DFT-PBEsol run on Pt₂Sn₃ (space group P6₃/mmc, #194), Cu substituting for Pt, 8.33% Cu doping finished: density of states within about 0.4 eV of the Fermi level = 0.313 states/eV per atom
r2SCAN+SOC run on Zr₃Se₂ (space group I4/mmm, #139), (1 0 0)-oriented surface, d_slab = 7.3 Å finished: work function = 3.62 eV
DFT (LDA) run on SrCuAs (space group P6₃/mmc, #194), (112̄0)-oriented surface, d_slab = 6.3 Å (remark: doubtful: the gap is so narrow that the bands may be crossed or inverted) finished: calculated band gap = 0.10 eV
DFT-r2SCAN run on LaCu2GaGe (space group P4/nmm) finished: lattice constant a = 4.217 Å, lattice constant c = 10.18 Å, density = 7.495 g/cm³, mean distance to the nearest neighbour = 2.609 Å, shortest distance between two atoms = 2.434 Å
HISS run on Hf2ZrTaS8 (space group P2/m) finished: density of states within about 0.4 eV of the Fermi level = 0.190 states/eV per atom
rMS-RPBEl run on tavorite-type HFeSO₅, neutral O monovacancy (site 2 of 3), 32 atoms/cell (remark: not the ground state) finished: net spin moment of the cell = 20 μB, largest spin moment on one atom = 4.187 μB
GW (G₀W₀@r2SCAN) run on LiAlSe₂ (space group I4̄2d, #122) finished: calculated widest gap near the Fermi level = 4.446 eV, calculated gap between filled and empty levels = 4.446 eV [observed: LiAlSe2 (Pna21): band gap = 3.6 eV (powder, optical band gap)]
MACE-MPA-0 (machine-learned potential) run on BaLaNi2As2 (space group P-3m1), (11-20) surface, 8.2 Å film finished: surface energy = 0.91 J/m²
MGGAC run on FePdP (space group P4/nmm, #129), (1 0 0)-oriented surface, d_slab = 7.2 Å (remark: doubtful) finished: spin polarisation near the Fermi level = -22.89 %
DFT-r2SCAN run on Cu2ZnCl4 (space group I-42m), (101) surface, 4.7 Å film finished: ionization potential = 5.73 eV
DFT-PBEsol run on MgHg3Te4 (space group R3m), (11-20) surface, 4.6 Å film finished: surface energy = 0.18 J/m²
DFT-HSE06 run on YBiV₂O₈ (space group I4̄m2, #119), (1 0 0)-oriented surface, d_slab = 3.6 Å finished: surface energy = 0.48 J/m²